With rev-vdW-DF2, we obtain for SiTe (silicon monotelluride) (Cmc21, orthorhombic) (biaxially strained by -2% in the (010) plane) an atomic volume of 27.8 Å^3/atom.

Calculations on BaAu2GaGe (I-4m2) with r2SCAN (remark: without LO-TO splitting) yield a highest optical phonon frequency at Γ of 168 cm⁻¹.

Calculations on C4 Mo1 Si1 Ti2 (P3m1, trigonal) with HSEsol yield a calculated band gap of 0.00 eV.

With PBEsol, we obtain for Cu1 Ni1 Sn4 (P4/mmm, tetragonal) a resistivity ρ at 300 K of 10.6 μΩ·cm.

Calculations on zinc-blende CdS (F-43m) with PBEsol yield an atomic volume of 24.7 Å^3/atom. Experiment gives it a volume of 24.81 Å³/atom (diffraction).

Calculations on GaN (gallium nitride) with LDA yield an E_f of -0.72 eV/atom. In experiments on it, the formation enthalpy is -100 kJ/mol.

Calculations on Al2 Be2 N1 P5 Si2 (P1, triclinic) (-3.6% uniaxial deformation along [100]) with r2SCAN (remark: doubtful) yield a static dielectric constant ε_0 of 11.4.

Calculations on Al1 B2 Lu1 O6 (R-3, rhombohedral) with r2SCAN+D3(BJ)-ATM (remark: doubtful) yield a harmonic mean of the directional hole effective masses of 2.289 m₀.

Calculations on N1 Sc6 Sn2 (Fm-3m, cubic) with LDA yield an atomic volume of 18.8 Å^3/atom.

With r2SCAN, we obtain for Br1 Cl1 H2 Na4 O2 (Pm, monoclinic) an atomic volume of 15.9 Å^3/atom.

With PBEsol, we obtain for hexagonal Ga2S3 (P61) a lowest optical-branch frequency at the BZ center (negative for an imaginary mode) of 42.55 cm⁻¹, an average ε_∞ of 6.287, a mean long-wavelength refractive index of 2.507 and a double refraction (n_e − n_o) of 0.042. Experimentally, Ga2S3 (β, monoclinic, Cc) has a size of the birefringence of 0.0239 (single crystal). Experimentally, Ga2S3 (γ, F-43m) has an electronic permittivity of 5.8 (298 K, infrared reflectivity).

Calculations on La2 O5 Pd2 (P42/m, tetragonal) with HSE06 yield a calculated band gap of 2.86 eV.

With HSE06, we obtain for Ir1 Ru1 W2 (I4/mmm, tetragonal) (lattice parameters set to W2IrCo values) a lowest optical-branch frequency at the BZ center (negative for an imaginary mode) of 149.0 cm⁻¹.

With PBEsol, we obtain for Ag2 Cs1 F3 (Immm, orthorhombic) (remark: doubtful) a static dielectric constant ε_0 of 11.0.

With HISS, we obtain for Hg1 Na2 Se4 Si1 (I-42m, tetragonal) an effective mass of electrons of 0.20 m₀.

Calculations on Al3 Ga3 In1 N7 (R3m, rhombohedral) with r2SCAN-L yield a harmonic mean of the directional hole effective masses of 0.678 m₀.

Calculations on S1 Se3 Ti1 W1 (P3m1, trigonal) with HSE06+D3(BJ) yield a calculated band gap of 0.00 eV.

With r2SCAN, we obtain for Ag1 Co1 V4 (P4/mmm, tetragonal) (lattice parameters set to Ti4CoAg values) a mean nearest-neighbor separation of 2.658 Å and a mean first-shell distance at the V site of 2.816 Å.

With PBEsol, we obtain for MgSnP2O8 (C2/m) (-1.5% biaxial strain in the (100) plane) a lowest optical-branch frequency at the BZ center (negative for an imaginary mode) of 151.5 cm⁻¹, an average ε_∞ of 3.112 and a mean long-wavelength refractive index of 1.764.

Calculations on Hf1 Mg2 O6 Ti1 (R3, rhombohedral) (uniaxial [0001] strain of +1.5%, laterally clamped) with r2SCAN (remark: without LO-TO splitting) yield a highest optical phonon frequency at Γ of 764 cm⁻¹.

Calculations on C4 Hf2 Ta1 V1 (I4/mmm, tetragonal) with r2SCAN yield a near-Fermi-level density of states (DOS, window half-width ≈ 0.2 eV) of 0.393 states/eV per atom.

Calculations on Cu3 Ir2 Pt1 (P-6m2, hexagonal) (biaxially strained by +0.75% in the (0001) plane) with r2SCAN (remark: without LO-TO splitting) yield a highest optical phonon frequency at Γ of 237 cm⁻¹.

With PET-MAD-S 1.6 (machine-learned potential), we obtain for Hf1 N1 Ti1 (P4/nmm, tetragonal) an elastic stiffness coefficient c44 of 118.9 GPa, an isotropic Poisson ratio (VRH) of 0.230, an isotropic aggregate V_P of 5.523 km/s, an aggregate shear-wave velocity V_S of 3.269 km/s and an elastic-constant Debye temperature T_D of 452.6 K.

Calculations on Al1 As1 In4 P4 (I-4m2, tetragonal) with r2SCAN (remark: without LO-TO splitting) yield a highest optical phonon frequency at Γ of 408 cm⁻¹.

Calculations on InTe (Fm-3m) (-2% uniaxial strain along [111]) with HSE06 yield a calculated band gap of 0.00 eV. Experimentally, unstrained InTe (I4/mcm) has a band gap of 0.22 eV (polycrystal, optical absorption).

Calculations on Pd3 W1 (I4/mmm, tetragonal) (under 5 GPa) with PBEsol (remark: without LO-TO splitting) yield a highest optical phonon frequency at Γ of 239 cm⁻¹.

Calculations on Ge3 La2 Pt1 (Pmm2, orthorhombic) with rVV10 yield a calculated band gap of 0.00 eV.

With r2SCAN, we obtain for As1 Ca1 Ge1 Pd2 (Fmm2, orthorhombic) a lattice parameter c of 10.17 Å, a mass density of 7.079 g/cm^3, a mean nearest-neighbor separation of 2.630 Å and an average distance from Ge to its 5 nearest neighbors of 2.485 Å.

Calculations on As4 Be1 Sn2 Zn1 (I-42m, tetragonal) with PET-OMAD-S (machine-learned potential) yield an E_f of -0.15 eV/atom.

Calculations on Ca3N2 (calcium nitride) (P-3m1, trigonal) (biaxially strained by +1.2% in the (10-10) plane) with PBEsol yield an atomic volume of 17.0 Å^3/atom.

With vdW-DF3-opt1, we obtain for F2 I1 Rb1 (P63/mmc, hexagonal) an effective mass of electrons of 0.82 m₀.

With r2SCAN+SOC, we obtain for Mo3 Ti1 (Immm, orthorhombic) a calculated band gap of 0.00 eV.